Crystal, Symmetry, Case, Method, Remark, Result, lab value
AsCaPd, No. 62, -, r2SCAN, -, bulk modulus 86 GPa, -
Mg2GaSbN4, Pmn21, (110) surface, r2SCAN, -, γ_surf 1.44 J/m^2, -
monoclinic yttrium oxytungstate, -, -, r2SCAN, -, calculated smallest valence-to-conduction band separation at the same k-point 3.80 eV, -
CaOTi₃, No. 63, -, r2SCAN, -, elastic shear modulus 42 GPa; tensile modulus 105 GPa, -
SSiTe, No. 12, "(101̄)-oriented surface, slab: large", the study of adsorption in HSE06 (starting from r2SCAN+rVV10's structures), -, ΔE_ads(CO) at the HSE06 level -0.02 eV, -
Rb₂Te₃, No. 62, (001)-oriented surface, r2SCAN+rVV10, -, γ_surf 0.26 J/m^2, -
Gd2WO6, P212121, "neutral W vacancy, W-rich", r2SCAN, -, formation enthalpy 13.94 eV, -
Hf₂Sb₃Te, No. 8, -, r2SCAN, -, volume 24.9 Å³ per atom, -
AlCuSe₄Zn₂, No. 121, -, r2SCAN+rVV10, -, lowest formation energy of an AB + BA antisite defect pair 0.28 eV, -
B₄LaRu₄, No. 86, (110)-oriented surface, r2SCAN, -, workfunction 2.77 eV, -
Ba8Cu8O19, P1, -, r2SCAN, -, elastic shear modulus 44 GPa; tensile modulus 115 GPa, -
AsTe₂Y₃, No. 139, -, r2SCAN+rVV10, -, bulk modulus 70 GPa, -
InN₂Ti₃, No. 194, (101̄0)-oriented surface, r2SCAN, "on (10−10), next to Ti", "ΔE‡_diss(H₂O*, r²SCAN) 0.44 eV; r2SCAN energy of H₂O fragments coadsorbed on neighboring sites -1.74 eV; r2SCAN transition-state energy for H₂O dissociation -0.348 eV", -
Hf₂LaN₃, No. 164, (101̄2)-oriented surface, r2SCAN, -, γ_surf 1.40 J/m^2, -
AgRhTe₄, No. 14, slab: large, RPBE, +1.07 eV on another face, ΔE_OH* (RPBE) 0.81 eV, -
8H-silicon carbide, -, N interstitial, the study of a defect in DD-RSH-CAM (with r2SCAN's lattice and size correction), -, EC − ED (DD-RSH-CAM) 1.69 eV; DD-RSH-CAM acceptor transition level of the defect relative to the valence band maximum 2.41 eV; deepest defect level from the nearest band edge (DD-RSH-CAM) 1.20 eV, -
GeSeTi, No. 129, (001)-oriented surface, r2SCAN, -, workfunction 5.14 eV, -
cobalt pyrophosphate, No. 14, -, HSE06, -, volume 10.9 Å³ per atom, volume = 10.95 Å³/atom (diffraction)
W15MnB16, C2, (100) surface, r2SCAN, -, workfunction 4.59 eV, -
La₃O₆Y, No. 148, -, r2SCAN, -, "conduction-band density of states effective mass 0.61 mₑ; m*_DOS,h 16.70 mₑ; minimum interband spacing to the next-higher band over near-edge electron states 0.54 eV; minimum directional electron effective mass 0.57 mₑ; heaviest principal electron mass 0.66 mₑ; energy separation between the CBM and the opposite-spin conduction band edge 0.00 eV", -
Ir₂Te₂V, No. 62, -, r2SCAN+rVV10, -, magnetization M 0.00 μB/atom, -
CuO₂Ti₄, No. 164, (101̄3)-oriented surface, r2SCAN, -, γ_surf 1.68 J/m^2, -
Hf3GeO8, I-42m, -, HSE06, -, HSE06 minimum same-k energy spacing from the lowest conduction band to the next near the conduction band minimum (up to 5 eV) 0.01 eV, -
RuTi₅, No. 123, -, r2SCAN, -, density 5.75 g cm⁻³; formation energy ΔEcp relative to the most competing phases 56 meV atom⁻¹; atomisation energy per atom 5.19 eV/atom; density of states at the Fermi energy 1.03 per eV per atom, -
Mg₂Rh₃Zr, No. 164, -, r2SCAN, -, calculated VBM–CBM gap 0.00 eV, -
La3Cu28SiO48, P1, -, r2SCAN+U, -, bulk modulus 183 GPa, -
PtSi₂Ti₂, No. 12, -, r2SCAN, -, average energy of a set of vacancies 1.26 eV, -
MnSb₂Se₄, No. 166, -, r2SCAN+rVV10, -, highest magnetic moment on any atom 4.39 μ_B; saturation magnetisation μ_0M_s 0.00 T; energy by which FM order is favored over the best competing order -2 meV per magnetic atom, -
Cu₂LiSi, No. 225, compare: mixture, PBEsol against the same mixture relaxed again, -, PBEsol decomposition energy ΔE_decomp (compound minus competing-phase mixture) -6 meV atom⁻¹, -
BaCdGeTe4, Ama2, -, r2SCAN, -, high-frequency dielectric constant ε∞ (r2SCAN) 7.40, -
Ir₂La, No. 227, (311)-oriented surface, r2SCAN, -, workfunction 3.29 eV, -
Au₂Pd₈Te, No. 12, (112)-oriented surface, r2SCAN, -, γ_surf 1.20 J/m^2, -